Calculations on B2AlP2As in P3m1 with DFT-PBE yield an a-axis length of 3.484 Å, a unit cell dimension c of 8.768 Å, a calculated density of 3.341 g/cm^3 and a mean NN distance of 2.044 Å.
With DFT-r2SCAN, we obtain for Ga2AlN3 in R3 a hole conductivity effective mass (directional harmonic mean) of 0.542 m_0.
With SevenNet-l3i5 (machine-learned potential), we obtain for RuWO₅ in Amm2 an atomic volume of 14 Å³ per atom.
Calculations on gray selenium (Se) (-0.8% biaxial strain in the (0001) plane) with optB88-vdW yield a strain energy of 0.387 meV per atom and an average in-plane stress (σ_xx + σ_yy)/2 (tensile > 0) of -0.233 GPa.
With DFT-r2SCAN, we obtain for AlGe2TaO6 in P4/mmm a calculated band-gap energy of 1.6 eV.
Calculations on B3As2Sb in P3m1 (-0.8% uniaxial strain along [0001]) with MS2 yield a calculated minimum direct band gap of 1.957 eV.
Calculations on FeNiTe2 in P-3m1 (-2.4% biaxial strain in the (11-20) plane) with DFT-PBE yield an atomic volume of 18 Å³ per atom.
Calculations on 2H-elemental silicon with DFT-PBE yield an elastic-constant Debye temperature T_D of 623.9 K. In experiments on Si (Fd-3m), the Debye temperature is 640 K.
Calculations on fluorite zirconium oxide (at 4 GPa) with DFT-r2SCAN (remark: without LO-TO splitting) yield a highest-frequency Γ mode without LO–TO splitting of 587 cm-1. Experiment gives ZrO2 (monoclinic, P21/c) at ambient pressure a highest zone-centre phonon of 753 cm⁻¹ (powder, Raman spectroscopy).
Calculations on In4Se3S in P3m1 with PBE+D3(BJ) (remark: without LO-TO splitting) yield a highest-frequency Γ mode without LO–TO splitting of 260 cm-1.
Calculations on a nanosheet of InGe₂SbS₅ with DFT-r2SCAN (remark: doubtful) yield an E_vac − E_CBM of 4.5 eV.
Calculations on 2H-WSe2 in P63/mmc (+1.5% biaxial strain in the (0001) plane, other dimensions held) with GFN1-xTB (tight binding) yield a hole conductivity effective mass (directional harmonic mean) of 0.711 m_0, a strain energy of 5.321 meV per atom and an average in-plane stress (σ_xx + σ_yy)/2 (tensile > 0) of 2.928 GPa. When WSe2 (monolayer, P63/mmc) is measured, the hole mass is 0.45 m_e (monolayer, temperature dependence of Shubnikov-de Haas oscillation amplitude).